| compound | space group | case | method | remark | result | experiment |
|---|---|---|---|---|---|---|
| HgMnZr2 | P4/mmm | P = 7.5 GPa | r²SCAN | - | cell volume per atom 18.0 A^3/atom | - |
| strontium copper tungstate | C2/m | - | HSEsol | - | largest local spin magnetic moment μ_spin 0.764 Bohr magnetons | Sr2CuWO6 (I4/m): ordered moment 0.57 μB (for Cu, 3 K, high-flux neutron powder diffraction) |
| FeMoV6 | P4/mmm | - | RPA@r²SCAN | - | formation energy from the elements -0.08 eV/atom | - |
| MnPd5Si | P4/mmm | - | TPSS | - | cell volume per atom 14.9 A^3/atom | - |
| TePCl | P3m1 | lattice fixed to that of TeAsCl | HSE06+D3 | - | mean nearest-neighbour distance 2.685 Å; average distance from the P site to its 6 nearest neighbors 2.688 Å | - |
| MoCs2Cl4IBr | I4mm | - | BEEF-vdW | - | magnetic moment 0.22 Bohr magnetons per atom | - |
| hexagonal SnTi3 | - | -0.75% strain applied along the [0001] axis | PBEsol | - | cell volume per atom 17.3 A^3/atom | - |
| GaTi8C4 | I4/m | - | mBEEF | doubtful: it includes the strain energy of another functional's geometry | formation energy from the elements -0.74 eV/atom | - |
| PbSiGe2 | Amm2 | - | HSE06 | - | calculated electronic band gap 0.00 eV | - |
| MnCu2GeS4 | I-42m | - | PBEsol | - | formation energy from the elements -0.41 eV/atom | - |
| BiNiZr | Cmcm | - | revTPSS | - | electronic density of states near the Fermi level (within about 0.2 eV) 0.598 states/eV per atom | - |
| RuKO3 | R-3 | ε_biax = +3% in the (0001) plane | OFR2 | doubtful: the average over energy may be far from the value at the Fermi level itself, and can even change the other way | electronic density of states near the Fermi level (within about 0.2 eV) 0.552 states/eV per atom | - |
| Co2RhTa | P4/mmm | ε_biax = -1% in the (100) plane | PET-OMat-S (machine-learned potential) | - | strain energy per atom 2.946 meV atom⁻¹; half-trace of the in-plane stress tensor (compression negative) -3.687 GPa | - |
| ordered Sn0.5Si0.125Ge0.375 | R3m | +1.5% strain applied along the [0001] axis | optB88-vdW | - | electronic density of states near the Fermi level (within about 0.2 eV) 0.116 states/eV per atom | - |
| C7H5P | Pc | - | rVV10 | - | Voigt–Reuss–Hill shear modulus 3.59 GPa; polycrystalline Young's modulus (Hill) 9.54 GPa; Voigt-Reuss-Hill Poisson ratio ν_VRH 0.331 | - |
| iron digermanide | I4/mcm | [110], [001] shear strain component = +1.5% | AM05+SOC | - | electronic density of states near the Fermi level (within about 0.2 eV) 0.519 states/eV per atom; largest local spin magnetic moment μ_spin 1.172 Bohr magnetons; max. abs. orbital moment on a single atom 0.037 Bohr magnetons | unstrained FeGe2 (I4/mcm): ordered moment 1 μB (for Fe, 4.2 K, approximate) |
| MnCu2SiS3Se | Cm | - | r²SCAN | - | cell volume per atom 19.1 A^3/atom | - |
| C13H6S12 | P-1 | P = 0.5 GPa | PET-MAD-S 1.6+D3(BJ) (machine-learned potential) | - | cell volume per atom 14.2 A^3/atom | C13H6S12 (P-1) at ambient pressure: volume 15.35 Å³/atom (150 K, diffraction) |
| Pb4SbAsBr2 | I-4m2 | - | r²SCAN | - | a-axis lattice constant 6.334 Å; unit-cell edge length c 13.12 Å; volumetric mass density 7.478 g/cm^3; mean nearest-neighbour distance 2.993 Å; shortest As–X distance (X in the first shell) 2.828 Å; longest center-to-vertex distance in the As coordination polyhedron 3.177 Å | - |
| PbSnTe2 | Amm2 | - | GW (G0W0 from PBEsol) | - | calculated electronic band gap 0.34 eV | - |
| Pt12Mo | Im-3 | - | PET-OMat-S (machine-learned potential) | - | formation energy from the elements -0.06 eV/atom | - |
| hafnium tungstate | P-3m1 | ε_biax = -2% in the (0001) plane | rev-vdW-DF2 | - | a-axis lattice constant 5.791 Å; unit-cell edge length c 6.198 Å; volumetric mass density 6.219 g/cm^3; mean nearest-neighbour distance 1.807 Å; shortest O–X distance (X in the first shell) 1.748 Å; longest center-to-vertex distance in the O coordination polyhedron 1.806 Å | - |
| inverse Heusler Mn2CoGe | F-43m | +3.6% uniaxial strain along [110] | PBEsol | doubtful | volumetric mass density 8.768 g/cm^3; mean nearest-neighbour distance 2.427 Å; shortest Mn–X distance (X in the first shell) 2.425 Å; longest center-to-vertex distance in the Mn coordination polyhedron 2.493 Å; strain averaged over the two transverse directions -0.990 % | - |
| dimorphite (As4S3) | Pnma | at 2 GPa | rev-vdW-DF2 | - | calculated Eg^dir 1.350 eV | - |